Simulation summary

Crystal; Space group; Case; Method; Remark; Result; expt.
ZrMoN2; No. 164; -; PET-OMAD-S (machine-learned potential); -; "modulus of rigidity (Hill average) 184.9 GPa; VRH Young's modulus 455.1 GPa; elastic constant C11 456.3 GPa; elastic constant C12 133.9 GPa; elastic constant C13 192.5 GPa; elastic constant C33 638.9 GPa"; -
Tl2ClI; Amm2; -; DFT-PBE; -; computed band gap 1.66 eV; -
Sc3AlO6; No. 148; -; MACE-MPA-0 (machine-learned potential); -; lowest zone-center optical phonon frequency (negative if imaginary) 151.6 cm⁻¹; -
Cd2WMoO8; No. 3; +2.4% [001] uniaxial strain; DFT-PBEsol; -; computed band gap 2.42 eV; -
K2NiF4-type distrontium ruthenate; -; (001) biaxial strain, ε = -2.4%; DFT-PBE; doubtful; elastic strain energy 17.64 meV atom⁻¹; -
SmMn2C2; No. 70; -; DFT-PBE; -; formation energy from the elements -0.24 eV atom⁻¹; -
MoSnS4; -; isolated sheet; WC; -; workfunction 5.79 eV; -
Si4CGe3; No. 38; -; DFT-PBEsol; -; "lattice parameter a 3.682 Å; b lattice parameter 7.516 Å; c-axis lattice parameter 10.57 Å; crystallographic density D_x 3.887 g/cm^3; ⟨d_NN⟩ 2.202 Å; shortest C nearest-neighbour distance 2.096 Å"; -
Mn3Sn; No. 194; -; DFT-PBEsol; -; atomic volume 13.2 Å^3/atom; -
CoNi3Sn4; P2/m; -; DFT-PBEsol; -; "crystallographic density D_x 8.833 g/cm^3; ⟨d_NN⟩ 2.548 Å; lattice parameter a 5.058 Å; b lattice parameter 3.904 Å; c-axis lattice parameter 6.759 Å; conventional unit cell angle β 90.00 deg"; -
Cs2Ni3P2I2; No. 42; (100) biaxial strain, ε = +1%; DFT-PBEsol; -; "lattice parameter a 6.258 Å; b lattice parameter 15.09 Å; c-axis lattice parameter 10.98 Å; crystallographic density D_x 4.853 g/cm^3; ⟨d_NN⟩ 2.596 Å; shortest Cs nearest-neighbour distance 3.634 Å"; -
Ca4HfO6; No. 167; -; DFT-PBE; -; "crystallographic density D_x 4.672 g/cm^3; ⟨d_NN⟩ 2.190 Å; lattice parameter a 9.636 Å; c-axis lattice parameter 11.53 Å; average distance from the Ca site to its first coordination shell 2.575 Å"; -
Cd4Zn2SSe5; No. 156; (0001) biaxial strain, ε = -1.5%; DFT-PBEsol; -; "m_h* (harmonic average over directions) 0.224 m_0; elastic strain energy 3.757 meV atom⁻¹; mean biaxial stress (tension positive) -1.439 GPa"; -
InBNAs; No. 160; -; DFT-PBEsol; -; atomic volume 14.8 Å^3/atom; -
Sn2GeSiO8; No. 6; -; DFT-PBE; -; computed band gap 1.56 eV; -
marcasite-type osmium diphosphide; -; -; DFT (r2SCAN); -; atomic volume 14.8 Å^3/atom; volume 14.64 Å³/atom (diffraction)
Ni3Pt; Pm-3m; on the lattice of Ni3Fe; WC; -; "DOS within ~0.2 eV of E_F 1.624 states/eV per atom; spin polarisation near the Fermi level -54.41 %; maximum atom-resolved spin moment 0.587 μ_B"; -
Fe2Pt2Ni; No. 107; -; PET-OMat-S (machine-learned potential); -; formation energy from the elements -0.08 eV atom⁻¹; -
InAl2N3; No. 186; under +3.38% shear between [1-100] and [0001]; HSE06@PBE; -; computed E_g (direct) 2.429 eV; -
Ti2TaC2Si; No. 186; under biaxial strain of +2.25% in the (0001) plane, other dimensions fixed; DFT-PBE; -; computed band gap 0.00 eV; -
Ga3TeSe2; No. 8; -; MACE-MPA-0+D3(BJ) (machine-learned potential); -; "modulus of rigidity (Hill average) 19.74 GPa; VRH Young's modulus 49.63 GPa"; -
TiCo; No. 187; -; DFT-PBE; -; "DOS within ~0.2 eV of E_F 1.342 states/eV per atom; average Fermi velocity 2.255 10⁵ m/s"; -
InGaN2; No. 123; -; DFT-PBE; -; atomic volume 11.5 Å^3/atom; -
paraelectric LN; -; +3% [1-100] uniaxial strain; optB88-vdW; doubtful; conduction-band effective mass 0.58 m_0; -